Calculated properties

VTlBa<sub>2</sub>O<sub>6</sub> (I4/m) was studied in PBEsol (remark: without LO-TO splitting), where its top zone-centre optical mode equals 734 1/cm. Ni<sub>10</sub>MoV (P-1) was studied in r2SCAN, where its mean interatomic distance between molybdenum and its 12 nearest neighbouring atoms equals 2.502 Å. HgMg<sub>5</sub>S<sub>2</sub>Se<sub>2</sub>Te<sub>2</sub> (P1) was studied in r2SCANh, where its calculated direct gap E<sub>g</sub>,dir equals 2.407 eV. B2 YCd (Pm-3m) was studied in HSE06, where its calculated E<sub>g</sub> equals 0.0 eV. In experiments on Ag2CO3 (P21/m) at ambient pressure, the volume is 12.57 Å³/atom (diffraction). Within r2SCAN, monoclinic silver(I) carbonate (under 10 GPa) is found to have a V/N of 11 Å3/atom. Within PBEsol, Ga<sub>3</sub>In<sub>4</sub>P<sub>3</sub>As<sub>4</sub> (R3m) is found to have an elastic stiffness c44 of 30.30 GPa, a Poisson's ratio (Hill) of 0.277, a Vickers hardness H<sub>V</sub> from an empirical formula of 5.097 GPa, a v<sub>L</sub> (polycrystal) of 4.630 km s⁻¹, a speed of sound (shear waves, polycrystal) of 2.570 km s⁻¹ and a θ<sub>D</sub>^el of 292.9 K. Al<sub>3</sub>PAs<sub>2</sub> (I-4m2) was studied in TASK (remark: doubtful), where its average electron effective mass equals 0.32 m_e. Within TASK, Cd4ZnSTe4 (R3m) is found to have an average electron effective mass of 0.17 m_e. CaNaP (P4/nmm) was studied in PET-MAD-S 1.6 (machine-learned potential) (remark: without LO-TO splitting), where its top zone-centre optical mode equals 259 1/cm. Zr2CoAl8 (P4/mmm) was studied in SCAN, where its calculated E<sub>g</sub> equals 0.0 eV. OsNbSb (F-43m) was studied in HSE12, where its lowest zone-centre optic mode frequency (negative when imaginary) equals 199.6 1/cm. MgZnGa6 (P4/mmm) was studied in PBEsol, where its bulk elastic modulus equals 61 GPa. Ru<sub>3</sub>Ni<sub>2</sub> (R-3m) (at the lattice parameters of Ni<sub>2</sub>Cu<sub>3</sub>) was studied in r2SCAN, where its calculated E<sub>g</sub> equals 0.0 eV. Ti<sub>3</sub>ZrC<sub>4</sub> (Cmmm) was studied in r2SCAN, where its V/N equals 11 Å3/atom. Ru<sub>2</sub>WNbTa<sub>2</sub> (Cmmm) (under 10 GPa) was studied in PBEsol, where its lowest zone-centre optic mode frequency (negative when imaginary) equals 108.9 1/cm. BiAg<sub>3</sub> (Pmmn) was studied in PBEsol, where its bulk elastic modulus equals 86 GPa. Within PBEsol, cadmium metavanadate (CdV<sub>2</sub>O<sub>6</sub>) (C2/m) is found to have a formation enthalpy of -2.2 eV per atom. Within MACE-MPA-0 (machine-learned potential), SnCdPb<sub>2</sub>Se<sub>4</sub> (R3m) (-1.6% uniaxial strain parallel to [0001]) (remark: without LO-TO splitting) is found to have a top zone-centre optical mode of 165 1/cm. Within WC, PbNi<sub>2</sub>O<sub>4</sub> (Fd-3m) is found to have a near-Fermi-level density of states (DOS, window half-width ≈ 0.4 eV) of 0.520 states/eV per atom, a degree of spin polarisation around E<sub>F</sub> of 25.89 % and a highest spin moment of any atom of 1.258 μ_B. When Bi2Se2Te (alloy, rhombohedral tetradymite, mixed Se/Te outer layers, R-3m) is measured, the highest zone-centre phonon is 165 cm⁻¹ (Raman spectroscopy). Within PBEsol, Bi2Se2Te (Immm) (remark: without LO-TO splitting) is found to have a top zone-centre optical mode of 144 1/cm. Within LDA, TaWV2S8 (Pmm2) (+2.4% biaxial strain in the (010) plane, other dimensions held) is found to have a magnetization M of 0.0 Bohr magnetons per atom. Cu<sub>3</sub>Al<sub>2</sub>Mo<sub>3</sub> (P-4m2) was studied in r2SCAN, where its calculated E<sub>g</sub> equals 0.0 eV. Within r2SCAN, Ti<sub>3</sub>La<sub>6</sub>O<sub>2</sub> (I4/mmm) is found to have a calculated E<sub>g</sub> of 0.0 eV. Be<sub>3</sub>CdS<sub>3</sub>Se (Pmm2) was studied in r2SCAN+D3(BJ) (remark: without LO-TO splitting), where its top zone-centre optical mode equals 623 1/cm.